DFT results

Task: estimate the the Bethe-Salpeter equation (on r2SCAN's bands) result for CsZnInCl4 (Pnma).
Answer: lowest singlet exciton binding energy from the Bethe–Salpeter equation 0.886 eV, energy offset ΔE of the lowest optically bright exciton from the lowest singlet state 252 meV, E(first non-dark singlet) − E(S_1) 252 meV, total oscillator strength density of the lowest-lying bright exciton 2.46 per nm³, lowest bright exciton oscillator strength for optimally polarised light 7.4 per nm³ and energy of the lowest singlet exciton relative to the lowest triplet 1126.5 meV

Q: What does r2SCAN+rVV10 give for Y3Ni4B4C3 (I4/mmm, #139)?
A: The transport spin polarisation P_t (negative for minority spin) is 0.0 %, the root-mean-square Fermi speed ⟨v_F²⟩^(1/2) is 3.84 10⁵ m/s, the smallest principal plasma frequency is 2.62 eV, the ρλ product is 20.7 10⁻¹⁶ Ω m², the ρ_0λ along the optimal transport axis is 18.1 10⁻¹⁶ Ω m² and the resistivity–mean free path product along the least favorable axis is 29.0 10⁻¹⁶ Ω m².

Q: What does PBEsol, for the best-conducting or the mean polarisation give for SrCu (Cmcm) (wavelength: 555, thickness: 10)?
A: The ħω_p of the lowest plasmon (most conductive polarisation or polarisation average) is 6.51 eV.

Task: estimate the r2SCAN+rVV10 result for rhombohedral BaTiO3 (R3m).
Answer: volume per atom 12.8 A^3/atom
In experiments on BaTiO3 (R3m), the volume is 12.83 Å³/atom (diffraction).

Q: What does DFT-r2SCAN give for MoSI (F-43m, #216)?
A: The calculated smallest direct band-gap energy E_g,dir is 1.20 eV.

Task: estimate the rev-vdW-DF2 result for In2ZrCl6 (Fm-3m, #225).
Answer: enthalpy of formation -1.59 eV atom⁻¹

Task: estimate the DFT-r2SCAN result for Li2RhPb (F-43m, #216).
Answer: magnetic moment 0.00 Bohr magnetons per atom

Q: What does DFT-r2SCAN give for K2NiF4-type K2MgF4 (remark: without LO-TO splitting)?
A: The highest-frequency Γ mode without LO–TO splitting is 494 1/cm.

Task: estimate the DFT-PBE result for Li2GaGe (Fm-3m, #225).
Answer: enthalpy of formation -0.26 eV atom⁻¹

Task: estimate the optB86b-vdW result for Ta2Te (P4/nmm, #129).
Answer: enthalpy of formation -0.20 eV atom⁻¹

Task: estimate the DFT-r2SCAN result for Sc4TaN5 (I4/m, #87).
Answer: volume per atom 11.1 A^3/atom

Task: estimate the DFT-r2SCAN result for Heusler LuPd2In (Fm-3m).
Answer: r2SCAN resistivity of a square wire of width 8 nm at 300 K 24.7 μΩ·cm